DFT results

Q: What does PET-OMat-S (machine-learned potential) give for Mn₂Rh₃As in P-3m1, no. 164?
A: The elastic constant C44 is 37.19 GPa, the VRH Poisson's ratio is 0.380, the longitudinal acoustic velocity (polycrystalline average) is 4.765 km s⁻¹, the transverse sound velocity vt of the polycrystalline aggregate is 2.094 km s⁻¹ and the Debye temperature from elastic constants is 290.2 K.

Q: What does PET-OMat-S (machine-learned potential) give for Zr₂NbSb in P4/mmm, no. 123?
A: The elastic constant C44 is 42.58 GPa, the VRH Poisson's ratio is 0.318, the longitudinal acoustic velocity (polycrystalline average) is 4.795 km s⁻¹, the transverse sound velocity vt of the polycrystalline aggregate is 2.475 km s⁻¹ and the Debye temperature from elastic constants is 297.8 K.

Q: What does PET-OMat-S (machine-learned potential) give for CsGeBi in P63mc?
A: The elastic constant C44 is 10.70 GPa, the VRH Poisson's ratio is 0.274, the longitudinal acoustic velocity (polycrystalline average) is 2.275 km s⁻¹, the transverse sound velocity vt of the polycrystalline aggregate is 1.269 km s⁻¹ and the Debye temperature from elastic constants is 122.5 K.

Task: estimate the PET-MAD-S 1.6 (machine-learned potential) result for Nb₅W₂ in R-3m, no. 166.
Answer: elastic constant C44 35.61 GPa, VRH Poisson's ratio 0.388, longitudinal acoustic velocity (polycrystalline average) 4.111 km s⁻¹, transverse sound velocity vt of the polycrystalline aggregate 1.760 km s⁻¹ and Debye temperature from elastic constants 227.9 K

Q: What does MACE-MPA-0 (machine-learned potential) give for HfCo₄Zn₂Ge in P4/mmm, no. 123?
A: The elastic constant C44 is 102.7 GPa, the VRH Poisson's ratio is 0.339, the longitudinal acoustic velocity (polycrystalline average) is 5.242 km s⁻¹, the transverse sound velocity vt of the polycrystalline aggregate is 2.586 km s⁻¹ and the Debye temperature from elastic constants is 370.2 K.

Task: estimate the PET-MAD-S 1.6 (machine-learned potential) result for ordered Mg₀.₂₅Hg₀.₇₅S in R3m, no. 160.
Answer: elastic constant C44 12.52 GPa, VRH Poisson's ratio 0.384, longitudinal acoustic velocity (polycrystalline average) 3.441 km s⁻¹, transverse sound velocity vt of the polycrystalline aggregate 1.491 km s⁻¹ and Debye temperature from elastic constants 170.9 K

Task: estimate the PBEsol result for Mo2Co3Si in P63/mmc.
Answer: elastic constant C44 135.9 GPa, VRH Poisson's ratio 0.268, longitudinal acoustic velocity (polycrystalline average) 7.324 km s⁻¹, transverse sound velocity vt of the polycrystalline aggregate 4.121 km s⁻¹ and Debye temperature from elastic constants 601.2 K

Task: estimate the MACE-MPA-0 (machine-learned potential) result for Ru5Ni2Si2Ge2 in P3m1.
Answer: elastic constant C44 14.54 GPa, VRH Poisson's ratio 0.428, longitudinal acoustic velocity (polycrystalline average) 5.412 km s⁻¹, transverse sound velocity vt of the polycrystalline aggregate 1.924 km s⁻¹ and Debye temperature from elastic constants 271.9 K

Task: estimate the LDA result for Rh in Fm-3m.
Answer: elastic constant C44 228.1 GPa, VRH Poisson's ratio 0.264, longitudinal acoustic velocity (polycrystalline average) 6.726 km s⁻¹, transverse sound velocity vt of the polycrystalline aggregate 3.810 km s⁻¹ and Debye temperature from elastic constants 532.0 K
Experiment gives it a C44 of 184 GPa (fcc, 300 K), a Poisson's ratio of 0.26 (polycrystal, 295 K), a longitudinal speed of sound of 6190 m/s, a transverse speed of sound of 3470 m/s and a Debye temperature of 480 K (compiled low-temperature limit).

Q: What does PET-MAD-S 1.6 (machine-learned potential) give for InTlF₆ in R-3, no. 148 (at the lattice parameters of BiTlF₆)?
A: The elastic constant C44 is 30.90 GPa, the VRH Poisson's ratio is 0.012, the longitudinal acoustic velocity (polycrystalline average) is 2.793 km s⁻¹, the transverse sound velocity vt of the polycrystalline aggregate is 1.962 km s⁻¹ and the Debye temperature from elastic constants is 247.5 K.

Task: estimate the PET-OMat-S (machine-learned potential) result for MnFe2CoNi in P4mm.
Answer: elastic constant C44 101.4 GPa, VRH Poisson's ratio 0.296, longitudinal acoustic velocity (polycrystalline average) 4.976 km s⁻¹, transverse sound velocity vt of the polycrystalline aggregate 2.676 km s⁻¹ and Debye temperature from elastic constants 397.4 K

Task: estimate the r²SCAN result for Cs₂CdF₄ in I4/mmm, no. 139 (at the lattice parameters of Cs₂MnF₄).
Answer: elastic constant C44 6.13 GPa, VRH Poisson's ratio 0.376, longitudinal acoustic velocity (polycrystalline average) 3.820 km s⁻¹, transverse sound velocity vt of the polycrystalline aggregate 1.705 km s⁻¹ and Debye temperature from elastic constants 212.2 K